Computed values

According to HSE06@PBE, a thallium gallium telluride(1 0 1) slab (I4/mcm, No. 140) (5.3 Å film) has a calculated direct band gap of 1.181 eV.
According to HSE06, a ScAl3O6(10-10) slab (P-3m1, No. 164) (8.2 Å film) has a calculated direct band gap of 4.687 eV.
When GaP (P63mc) is measured, the band gap is 2.19 eV (nanostructure, film, 10 K, photoluminescence excitation). At the HSE06@PBE level, a wurtzite gallium phosphide(10-10) slab (6.7 Å film) shows a calculated direct band gap of 2.422 eV.
According to r2SCAN, a ScInN2(11-20) slab (P3m1, No. 156) (3.6 Å film) has a calculated direct band gap of 1.975 eV.
At the GLLB-SC level, a CdAs(0 0 1) slab (Pbca, No. 61) (12.2 Å film) shows a calculated direct band gap of 0.938 eV.
At the PBE+D3(BJ) level, a 2D sheet of Bi2Sb2Se3S3 (Cm, No. 8) (1 layer) shows a calculated direct band gap of 1.085 eV.
According to PBE0@PBE, MgCd3O4 (Amm2, No. 38) has a calculated direct band gap of 2.349 eV.
At the r2SCAN level, a LiCuClBr(11-20) slab (P3m1, No. 156) (7.8 Å film) shows a calculated direct band gap of 2.779 eV.
At the PBE+D4 level, a (110) film of CdSe (about 13 Å thick) shows a calculated direct band gap of 1.169 eV.
According to r2SCAN, an alpha-potassium borohydride(1 1 0) slab (F-43m, No. 216) (11.9 Å film) has a calculated direct band gap of 6.044 eV.
At the HSE06@PBE level, a BeZnSTe(0 1 0) slab (Cm, No. 8) (5.8 Å film) shows a calculated direct band gap of 2.645 eV.
According to HSE06@PBE, zinc tungstate (P2/c, No. 13) has a calculated direct band gap of 4.678 eV.
Experimentally, GeSe (Pnma) has a smallest direct gap of 1.52 eV (nanostructure, 4 layers, diffuse reflectance). According to r2SCAN, a 2D sheet of orthorhombic germanium selenide (4 layers) has a calculated direct band gap of 1.110 eV.
At the PBE+D3(BJ) level, a 2D sheet of In4Se3S (Cm, No. 8) (1 layer) shows a calculated direct band gap of 1.754 eV.
According to PBE, GeBiInTe4 (R3m, No. 160) (remark: doubtful: the gap is so narrow that the bands may be crossed or inverted) has a calculated direct band gap of 0.753 eV.
In experiments on bulk Sb2Se3 (orthorhombic, Pnma), the smallest direct gap is 1.17 eV (298 K). According to LDA, a 2D sheet of antimony selenide (Pnma, No. 62) (1 layer) has a calculated direct band gap of 0.772 eV.
Experiment gives ZnGeN2 (Pna21) a band gap of 3.2 eV. According to PBE0@PBE, orthorhombic zinc germanium nitride has a calculated direct band gap of 3.951 eV.
As measured, Si3N4 (Fd-3m) has a band gap of 4.85 eV (powder, soft X-ray emission and absorption). According to GLLB-SC, β-silicon nitride (P63/m, No. 176) has a calculated direct band gap of 7.154 eV.
According to PBEsol, PbSn2O3 (P21/m, No. 11) has a calculated direct band gap of 1.548 eV.
As measured, bulk Ta2O5 (Amm2) has a band gap of 4.0 eV (powder, diffuse reflectance). According to HSE06@PBE, a tantalum pentoxide(0 1 0) slab (Cmmm, No. 65) (6.6 Å film) has a calculated direct band gap of 4.812 eV.
At the PBEsol level, the (010) surface of Ge4SSeTe2 (Cm) (10.0 Å film) shows a calculated direct band gap of 0.707 eV.
When bulk Na3BiO4 (monoclinic, P2/c) is measured, the band gap is 2.61 eV (powder). At the LDA level, a Na3BiO4(1 0 0) slab (I-42m, No. 121) (5.2 Å film) shows a calculated direct band gap of 1.681 eV.
At the HSE06@PBE level, PbFBr (P4/nmm) shows a calculated direct band gap of 3.453 eV.
At the HSEsol level, a (010) film of ScIn2AlN4 (about 8 Å thick (on the ordered crystal's own axes), with P for the outermost N) shows a calculated direct band gap of 2.116 eV.
At the PBEsol+D3(BJ) level, a 2D sheet of Sb2SSeTe (P21/m, No. 11) (1 layer) shows a calculated direct band gap of 0.871 eV.
In the lab, bulk SiC (cubic, F-43m) shows a smallest direct gap of 6.0 eV (300 K). According to PBE+rVV10L, a silicon carbide(10-10) slab (P63/mmc, No. 194) (4.9 Å film) (remark: doubtful: the gap is so narrow that the bands may be crossed or inverted) has a calculated direct band gap of 0.469 eV.
According to PBE0@PBE, a (001)-oriented film of strontium sulfide (about 12 Å thick) has a calculated direct band gap of 4.340 eV.
According to PBE+D3, Si3As3N (P63/m, No. 176) has a calculated direct band gap of 1.223 eV.
At the HSE06@PBE level, TlYS2 (R-3m) shows a calculated direct band gap of 3.275 eV.
Measurements on PbI2 (hexagonal, P-3m1) find a band gap of 2.3 eV (300 K, direct). At the HSE06@PBE level, 6R-lead iodide shows a calculated direct band gap of 2.824 eV.
As measured, bulk AlSb (zincblende, F-43m) has a smallest direct gap of 2.39 eV (0 K). At the PBE level, an aluminum antimonide(1 1 0) slab (11.0 Å film) shows a calculated direct band gap of 1.217 eV.
In experiments on Sb2S3 (Pnma), the smallest direct gap is 1.72 eV (single crystal, direct, optical absorption). At the PBE+D3 level, antimony trisulfide (Pnma, No. 62) shows a calculated direct band gap of 1.248 eV.